Simulation summary

When Lu2SiSe (space group R-3m) is calculated with DFT (PBEsol) (remark: without LO-TO splitting), the highest Γ-point phonon frequency is 321 cm^-1.

We ran HSE06 hybrid DFT on Zr3Pd2Ni2Bi2Sb2 (space group Pm) and found that its average DOS within approximately ±0.4 eV of the Fermi level is 0.302 states/eV per atom.

When Ga4BPAs4 (space group #44) ((100)-plane biaxial strain: +2%, cell clamped out of plane) is calculated with PBE0, the calculated smallest valence-to-conduction band gap at the same k-point is 1.641 eV.

When Ta7Mo (space group #123) (+2% equibiaxial strain in (001)) is calculated with r2SCAN meta-GGA, the lattice strain Δd/d_0 of the (001) planes is -2.334 %.

When LuRu2GeC (space group #63) is calculated with DFT (PBEsol), the average DOS within approximately ±0.2 eV of the Fermi level is 0.500 states/eV per atom.

We ran rVV10 on C48H26N20 (space group #2) (at p = 3 GPa) and found that its volume is 9.3 Å^3/atom. Experiment gives C48H26N20 (P-1) at ambient pressure a volume of 10.90 Å³/atom (200 K, diffraction).

When Al3B2Sb5 (space group #119) ((001)-plane biaxial strain: -4.5%, cell clamped out of plane) is calculated with HSE06 hybrid DFT, the mean nearest-neighbor separation is 2.416 Å, the min. B–1NN distance is 2.289 Å and the maximum first-shell B–neighbour separation r_max is 2.298 Å.

When MnFe3Te4 (space group #111) is calculated with DFT-LDA, the average DOS within approximately ±0.2 eV of the Fermi level is 1.196 states/eV per atom, the spin polarisation near the Fermi level is -30.54 %, the maximum site-projected spin moment is 2.038 μB, the magnetocrystalline anisotropy energy (positive for an easy axis) is 0.065 meV/atom, the E_MCA/V (easy axis positive) is 0.500 MJ/m³ and the orbital magnetic moment μ_L of the most magnetic species is 0.067 μB.

When Sc4CdCu2Zn (space group #166) is calculated with HSE06 hybrid DFT, the average DOS within approximately ±0.2 eV of the Fermi level is 0.569 states/eV per atom.

We ran DFT (PBEsol) on Co2NiIn3 (space group #123) and found that its average DOS within approximately ±0.2 eV of the Fermi level is 0.556 states/eV per atom, its spin polarisation near the Fermi level is 7.65 % and its maximum site-projected spin moment is 0.586 μB.

When Rb3MnH6 (space group #225) is calculated with PET-OMat-S (machine-learned potential), the Voigt–Reuss–Hill shear modulus is 13.86 GPa, the aggregate Young's modulus Y (VRH) is 34.13 GPa, the elastic tensor component C11 is 46.75 GPa, the elastic tensor component C12 is 8.36 GPa, the elastic tensor component C44 is 11.12 GPa and the isotropic Poisson ratio (VRH) is 0.231.

When Ag6SbPTe6 (space group #160) is calculated with MACE-MPA-0 (machine-learned potential), the lowest zone-centre optic mode frequency (negative when imaginary) is 13.07 cm^-1.

When Cu (space group Fm-3m) is calculated with WC, the volume is 11.3 Å^3/atom. In experiments on Cu (Fm-3m), the volume is 11.81 Å³/atom (diffraction).

When Zr2Ti2MoC4 (space group Cm) (-3% biaxial strain in the (001) plane) is calculated with r2SCAN meta-GGA, the volume is 12.0 Å^3/atom.

When Y2MnPt3Si4 (space group #115) is calculated with r²SCAN+rVV10, the E_form is -1.01 eV/atom.

We ran optPBE-vdW on Sc7V2Te2 (space group #44) and found that its average DOS within approximately ±0.4 eV of the Fermi level is 1.137 states/eV per atom, its spin polarisation near the Fermi level is -16.72 % and its maximum site-projected spin moment is 1.735 μB.

We ran rev-vdW-DF2 on ordered BaSi0.25Ge0.75 (space group #8) (+1.6% [010] uniaxial strain) and found that its average DOS within approximately ±0.2 eV of the Fermi level is 0.347 states/eV per atom.

We ran DFT (PBEsol) on MnFe14Si (space group #65) (+1.5% [100] uniaxial strain) and found that its unit-cell parameter a is 5.644 Å, its b lattice parameter is 7.817 Å, its c lattice constant is 7.836 Å, its density ρ is 8.309 g/cc, its mean nearest-neighbor separation is 2.405 Å and its min. Si–1NN distance is 2.410 Å.

When WTaMoNi5 (space group Cm) is calculated with r2SCAN meta-GGA (remark: without LO-TO splitting), the highest Γ-point phonon frequency is 269 cm^-1.

We ran r2SCAN meta-GGA on TiCo2Sn (space group #123) (+1% equibiaxial strain in (001)) and found that its net magnetization is 0.51 μ_B/atom. Experimentally, unstrained TiCo2Sn (L2_1, Fm-3m) has a saturation moment per atom of 0.482 μB.

When Ti2NbAl5 (space group I4/mmm) is calculated with optB88-vdW, the average DOS within approximately ±0.2 eV of the Fermi level is 0.628 states/eV per atom.

We ran SevenNet-0 (machine-learned potential) on PbMgSSe (space group #166) (R3m configuration, 12% heteroatomic pairs) and found that its E_form is -0.89 eV/atom.

We ran MACE-MPA-0 (machine-learned potential) on Fe3Ni4 (space group #146) and found that its lowest zone-centre optic mode frequency (negative when imaginary) is 142.0 cm^-1.

We ran PET-OMat-S (machine-learned potential) on Ga4N2PAs (space group #156) (P3m1 configuration, 10% heteroatomic pairs) and found that its E_form is -0.16 eV/atom.

We ran MACE-MPA-0 (machine-learned potential) on EuFCl (space group #129) (-1% [001] uniaxial strain) and found that its volume is 19.1 Å^3/atom.

When KInAs (space group #12) is calculated with DFT (PBEsol), the density ρ is 4.152 g/cc, the mean nearest-neighbor separation is 2.903 Å, the unit-cell parameter a is 11.08 Å, the b lattice parameter is 4.325 Å, the c lattice constant is 7.776 Å and the angle β between the conventional lattice vectors a and c is 100.8 deg.

We ran DFT (PBE) on Y2Fe17C3 (space group R-3m) and found that its volume is 12.2 Å^3/atom.

When YTaO4 (space group #115) (at p = 2.5 GPa) is calculated with r2SCAN meta-GGA, the calculated smallest valence-to-conduction band gap at the same k-point is 3.291 eV. Experimentally, YTaO4 (C2/c) at ambient pressure has an optical gap of 5.0 eV (single crystal, absorption edge from Tauc plots of polarized transmittance).

We ran r²SCAN+D3(BJ) on C7H10O5 (space group #1) (at p = 3 GPa) and found that its lowest zone-centre optic mode frequency (negative when imaginary) is 99.06 cm^-1.

When Mg2Ge2Se3Te3 (space group #8) ((001)-plane biaxial strain: +2%, cell clamped out of plane) is calculated with DFT-LDA, the average DOS within approximately ±0.2 eV of the Fermi level is 0.134 states/eV per atom.

We ran r2SCAN meta-GGA on TiVCr (space group Imma) and found that its E_form is 0.30 eV/atom.

We ran r²SCAN+D3(BJ) on C2N2Se3 (space group #62) and found that its unit-cell parameter a is 9.925 Å, its b lattice parameter is 13.38 Å, its c lattice constant is 4.439 Å, its density ρ is 3.255 g/cc, its mean nearest-neighbor separation is 1.524 Å and its min. Se–1NN distance is 1.835 Å. In experiments on C2N2Se3 (Pnma), a = 10.14, b = 13.451, c = 4.514 Å (diffraction, on the paper's own axes).